Volume: calculated and measured

K4GeO4 (P21/c). Calculations give 18.47 Å³/atom with r2SCAN. In the lab it is 18.23 Å³/atom (diffraction).

Hg3(AsO4)Br (P213). Calculations give 17.23 Å³/atom with r2SCAN. In the lab it is 16.83 Å³/atom (diffraction).

C18H12N6NiS4 (P-1). Calculations give 11.34 Å³/atom with LDA, 12.15 Å³/atom with r2SCAN+rVV10, 12.32 Å³/atom with rVV10 and 12.22 Å³/atom with r2SCAN+D3(BJ). Measurements give 12.39 Å³/atom (15 K, diffraction) and 12.44 Å³/atom (100 K, diffraction).

C18H8N4Se2Te2 (P-1). Calculations give 13.01 Å³/atom with r2SCAN+rVV10. In the lab it is 13.64 Å³/atom (296 K, diffraction).

Tl2Ag3(PO4)3 (C2/c). Calculations give 12.85 Å³/atom with r2SCAN. In the lab it is 13.16 Å³/atom (293 K, diffraction).

tetragonal spinel LiZnNbO4. Calculations give 11.05 Å³/atom with PBE0, 11.38 Å³/atom with PBE, 11.06 Å³/atom with HSE06, 11.01 Å³/atom with r2SCAN and 10.54 Å³/atom with LDA. Experiment gives 11.07 Å³/atom (293 K, diffraction).

Na3ScSi2O7 (Pnma). Calculations give 12.53 Å³/atom with r2SCAN. Experiment gives 12.60 Å³/atom (diffraction).

LiNbO3 (R3c). Calculations give 11.05 Å³/atom with PET-OMat-S (machine-learned potential), 10.15 Å³/atom with LDA and 10.7 Å³/atom with vdW-DF-cx. Measurements give 10.62 Å³/atom (293 K, diffraction).

SmV2O6(IO3) (Pbcm). Calculations give 13.81 Å³/atom with r2SCAN. Measurements give 13.73 Å³/atom (100 K, diffraction).

Li4P2O7 (P21/c). Calculations give 10.86 Å³/atom with r2SCAN. Experiment gives 10.96 Å³/atom (diffraction).

BaV13O18 (R-3). Calculations give 10.62 Å³/atom with HSE06. Experiment gives 10.09 Å³/atom (diffraction).

berlinite (AlPO4). Calculations give 13.69 Å³/atom with PET-OMat-S (machine-learned potential), 13.2 Å³/atom with PBEsol, 13.74 Å³/atom with PBE, 12.93 Å³/atom with r2SCAN and 12.18 Å³/atom with LDA. In the lab it is 12.88 Å³/atom (298 K, diffraction).